Calculated properties

rhombohedral KNbO₃ was studied in MS-PBEl, where its theoretical band gap equals 3.01 eV.

Within DFT-HSE06, rhombohedral In₆WO₁₂ [R-3] (-1.2% uniaxial strain along [0001]) is found to have a theoretical band gap of 3.75 eV.

Within DFT-PBEsol, monoclinic ordered AlP₀.₄As₀.₆ [Cm] (at 6 GPa) is found to have a theoretical band gap of 1.18 eV.

Within TPSSh, monoclinic GaAlB₂N₄ [Cm] is found to have a theoretical band gap of 4.73 eV.

rhombohedral CuGeAsTe [R3m] was studied in DFT (LDA), where its theoretical band gap equals 0.00 eV.

cubic Sr₂CdTeO₆ [Fm-3m] (on the lattice of Ba2CdTeO6) was studied in DFT-HSE06, where its theoretical band gap equals 2.81 eV. Measurements on unstrained Sr2CdTeO6 (P21/c) find a band gap of 3.8 eV (powder, diffuse reflectance).

Within BLYP, tetragonal Ta₂CrIr [P4/mmm] is found to have a theoretical band gap of 0.00 eV.

Within DFT-HSE06, Ba4PoTe3 [Pm-3m] (+2.4% biaxial strain in the (001) plane, other dimensions held) is found to have a theoretical band gap of 2.31 eV.

Within HSEsol, rhombohedral SnZrI₆ [R-3] is found to have a theoretical band gap of 1.54 eV.

Within DFT (LDA), half-Heusler LiMgBi is found to have a theoretical band gap of 0.67 eV. Experiment gives it a band gap of 0.4 eV (antifluorite type).

trigonal Cs₂NaIrCl₆ [P-3m1] was studied in evGW0@r2SCAN, where its theoretical band gap equals 5.21 eV.

Within DFT-PBEsol, tetragonal CdHgZn₂S₄ [I-42m] is found to have a theoretical band gap of 0.92 eV.

tetragonal HfPd₆Cd [P4/mmm] (on the lattice of HfPd6In) was studied in DFT-HSE06, where its theoretical band gap equals 0.00 eV.

Within mBEEF, trigonal Hf₂PtS₄Se₂ [P3m1] is found to have a theoretical band gap of 0.75 eV.

orthorhombic Al₂ZrO₅ [Cmcm] (-1% biaxial strain in the (001) plane) was studied in GW (G₀W₀@r2SCAN), where its theoretical band gap equals 7.19 eV.

Within DFT-HSE06, alpha-Li₂O (+2.4% uniaxial strain along [110]) is found to have a theoretical band gap of 6.53 eV. Experiment gives unstrained Li2O (Fm-3m) a band gap of 8.0 eV.